First-principles data

Within r2SCAN meta-GGA, Sc5CSe2 [Pbam] is found to have a volume of 18.6 Å³ per atom.

Within r2SCAN meta-GGA, Cu3Au4Ga2 [C2/m] is found to have a volume of 15.0 Å³ per atom.

Hf3TiRh2 [P4mm] was studied in r2SCAN meta-GGA, where its volume equals 17.8 Å³ per atom.

Within r2SCAN+rVV10, Ba6Au2TlI3 [C2/m] is found to have a volume of 42.0 Å³ per atom.

monoclinic barium iron niobium oxide (Ba₄FeNbO₈) [P2₁/c] was studied in r2SCAN+U, where its volume equals 16.9 Å³ per atom.

orthorhombic yttrium zinc antimonide (Y₂ZnSb) [Amm2] was studied in r2SCAN+rVV10, where its volume equals 25.1 Å³ per atom.

Within r2SCAN meta-GGA, tetragonal intermetallic BaCaMg [I4mm] is found to have a volume of 42.5 Å³ per atom.

Within r2SCAN meta-GGA, hexagonal intermetallic Zr₂Ga [P6̄2m] is found to have a volume of 20.7 Å³ per atom. Experiment gives Zr2Ga (I4/mcm) a volume of 20.39 Å³/atom (diffraction).

Within r2SCAN meta-GGA, La2Cu2Si [C2/m] is found to have a volume of 23.2 Å³ per atom.

KMnCrF6 [P-31c] was studied in r2SCAN+U, where its volume equals 15.8 Å³ per atom.

rhombohedral thallium lead telluride (Tl₂PbTe₂) [R3̄m] was studied in r2SCAN+rVV10, where its volume equals 34.4 Å³ per atom.

orthorhombic intermetallic CoRuRh₄ [Pmmm] was studied in r2SCAN meta-GGA, where its volume equals 13.3 Å³ per atom.

Th2OsAg [P21/m] was studied in r2SCAN meta-GGA, where its volume equals 25.4 Å³ per atom.

tetragonal barium zinc americium sulfide (BaZnAm₂S₅) [I4/mcm] was studied in r2SCAN meta-GGA, where its volume equals 23.0 Å³ per atom.

Within r2SCAN meta-GGA, orthorhombic intermetallic Y₅MgPd₆ [Immm] is found to have a volume of 20.6 Å³ per atom.

rhombohedral intermetallic La₆CoIr₂Pd [R3] was studied in r2SCAN meta-GGA, where its volume equals 29.6 Å³ per atom.